* orthorhombic PdHg7 (space group Pmm2), with the lattice vectors of PdAg7: DFT (PBE) calculated electronic band gap 0.0 eV
* W2HfSnSe8 (space group C2/m), on the lattice of W2HfSnS8: DFT (PBE) density of states within about 0.4 eV of the Fermi energy 0.447 states/eV per atom
* tetragonal MgNb2O6 (space group P-421m), under uniaxial strain of +0.75% in the [110] direction: HSE06@PBE calculated lowest direct band-gap energy E_dir 4.554 eV; vs measured: unstrained MgNb2O6 (Pbcn): optical gap = 4.2 eV (single crystal, 15 K, optical absorption edge)
* BaRuO3 (space group Imma), on the lattice of SrRuO3: DFT (PBE) density of states within about 0.4 eV of the Fermi energy 0.598 states/eV per atom, DOS spin polarization near E_F -2.65 %, largest single-site spin moment (m_max) 0.788 μ_B
* In6GaSb7 (space group R3m), +0.8% biaxial strain in the (0001) plane: DFT (PBE) (remark: doubtful) density of states within about 0.4 eV of the Fermi energy 0.061 states/eV per atom
* trigonal ZnSiN2 (space group P3m1): DFT (PBE) Debye temperature from elastic constants 661.7 K
* monoclinic ordered Si1.5Ge1.5P4 (space group Pm): DFT (PBE) average of the 3 shortest interatomic distances from the P site 2.315 angstrom
* TaWGe (space group P3m1): PET-OMAD-S (machine-learned potential) VRH shear modulus G 59.41 GPa, Young's modulus (Voigt–Reuss–Hill average) 159.1 GPa, elastic stiffness coefficient c11 236.0 GPa, elastic stiffness coefficient c12 101.6 GPa, elastic stiffness coefficient c13 133.2 GPa, elastic stiffness coefficient c33 291.0 GPa